Computed values

tetragonal ZrCoCuSi<sub>2</sub> in I-4m2 by r²SCAN → shear modulus G 101 GPa, Young's modulus of elasticity 252 GPa, Poisson coefficient 0.25, crystallographic density D<sub>x</sub> 6.48 g/cm³, inverse volume compressibility 169 GPa, universal anisotropy index A^U 0.15
tetragonal CrNi<sub>4</sub>Cu in P4/mmm by r²SCAN → μ_0M_s 0.28 T, spin polarisation at the Fermi level -48 %
monoclinic C<sub>10</sub>H<sub>16</sub>N<sub>6</sub>O<sub>6</sub> in P2<sub>1</sub>/c by r²SCAN+rVV10 → carbon 2p occupation number per atom 2.8, VBM-referenced center of mass of the occupied C 2p partial DOS -4.91 eV, hydrogen 1s occupation number per atom 0.7, VBM-referenced center of mass of the occupied H 1s partial DOS -5.89 eV, oxygen 2p occupation number per atom 4.5, VBM-referenced center of mass of the occupied O 2p partial DOS -2.84 eV
La2EuSi2 in P4/mbm by r²SCAN → Re(ε) at 633 nm 2.5, ε<sub>2</sub> at 633 nm 18
Sc3NiZn2 in P4/mmm by r²SCAN → principal component of the electric field gradient at the nickel site -0.25 ×10²¹ V/m², asymmetry parameter of the electric field gradient at Ni 0.00, abs(C<sub>Q</sub>) for Ni 0.993 MHz, highest ν<sub>NQR</sub>(Ni) 0.497 MHz, principal component of the electric field gradient at the zinc site -0.10 ×10²¹ V/m², asymmetry parameter of the electric field gradient at Zn 0.00
V3O5F3 in Cc by r²SCAN+U → effective density of states in the valence band at room temperature 5.4e+20 per cm³, VB1–VB2 splitting in the spin channel of the VBM 0.05 eV, depth of the opposite-spin valence-band top below the VBM 1.70 eV
hexagonal La<sub>3</sub>AgSiSe<sub>7</sub> in P6<sub>3</sub> by r²SCAN shifted to the HSE06 gap → real part of the refractive index at 589 nm with the electric field perpendicular to c 2.96, refractive index along the c axis at 589 nm 2.89
K2UO2Se2 in C2/m by r²SCAN → electron effective mass along b 3.5 m_e
PbBi2S4 in Pnma by r²SCAN+rVV10 → volume per atom 25 Å^3/atom; vs measured: volume = 25.03 Å³/atom (diffraction)
RbCdZrF7 in Cmcm by r²SCAN shifted to the HSE06 gap → index of refraction along a at a wavelength of 589 nm 1.50, refractive index along the b axis at 589 nm 1.50, refractive index along the c axis at 589 nm 1.49
triclinic C<sub>14</sub>H<sub>11</sub>F<sub>6</sub>N<sub>2</sub>OP in P-1 by r²SCAN+rVV10 → avg. Bader vol. (C) 10.1 Å³, avg. Bader vol. (H) 5.5 Å³, avg. Bader vol. (P) 2.1 Å³, avg. Bader vol. (O) 18.0 Å³, avg. Bader vol. (N) 12.4 Å³, avg. Bader vol. (F) 14.6 Å³
orthorhombic ScHfPd<sub>4</sub>Si<sub>2</sub> in Amm2 by r²SCAN → enthalpy of formation -0.9 eV atom⁻¹